Calculated properties

GW (G0W0 from PBE) predicts that Ba2ScTaO6 in P4/mmm has a calculated VBM–CBM gap of 2.51 eV. As measured, Ba2ScTaO6 (Fm-3m) has a band gap of 4.66 eV (powder, diffuse reflectance).
PBE predicts that ScInAlN₃ in P3m1, #156 (-2.25% biaxial strain in the (10-10) plane, other dimensions held) has a harmonic mean of the directional hole effective masses of 0.681 m_0.